First-principles data

Task: estimate the PBEsol result for Mo5B2Si T2 phase (under 7.5 GPa).
Answer: density of states within about 0.4 eV of the Fermi level 0.603 states/eV per atom

Task: estimate the PBE+U result for NaBa3VO6 in R-3c, rhombohedral.
Answer: computed gap between filled and empty bands at the mesh's k-points, which can be wider than the band gap (0 if under 0.1 eV) 2.15 eV

Q: What does GFN1-xTB (tight binding) give for Si5GeN8 in Pm (+2.4% uniaxial strain along [010], other dimensions held)?
A: The hole mass (harmonic mean over directions) is 1.840 m_e, the energy relative to the unstrained cell is 7.165 meV/atom and the uniaxial stress, positive in tension is 8.155 GPa.

Q: What does LDA give for Ti2Nb2VN5 in R3m (+1% biaxial strain in the (0001) plane)?
A: The lattice constant a is 3.007 Å, the lattice constant c is 36.55 Å, the density is 7.005 g/cm³, the mean distance to the nearest neighbour is 2.101 Å, the shortest distance from V to its first shell of neighbours is 2.057 Å and the longest distance from V to its first shell of neighbours is 2.082 Å.

Task: estimate the MACE-MPA-0 (machine-learned potential) result for TiMoRu2 in P4/mmm, tetragonal.
Answer: shear modulus (Hill average) 105.0 GPa, Young's modulus (Hill average) 277.8 GPa, elastic constant C11 395.5 GPa, elastic constant C12 146.1 GPa, elastic constant C13 211.1 GPa and elastic constant C33 438.2 GPa

Q: What does r2SCAN give for Ba2PdWO6 in Fm-3m, cubic?
A: The density of states within about 0.2 eV of the Fermi level is 0.323 states/eV per atom, the elastic constant C11 is 101.3 GPa, the elastic constant C12 is 158.4 GPa and the elastic constant C44 is 55.64 GPa.

Task: estimate the HSE06@PBE result for Ba2ZrSnO6 in Fm-3m, cubic (under 8 GPa).
Answer: computed smallest direct gap 6.563 eV
Experimentally, BaZr0.5Sn0.5O3 (alloy, Pm-3m) at ambient pressure has a band gap of 4.2 eV (UV-vis diffuse reflectance at room temperature).

Task: estimate the TPSS result for ScIn3O6 in R-3.
Answer: mean electron mass 0.24 electron masses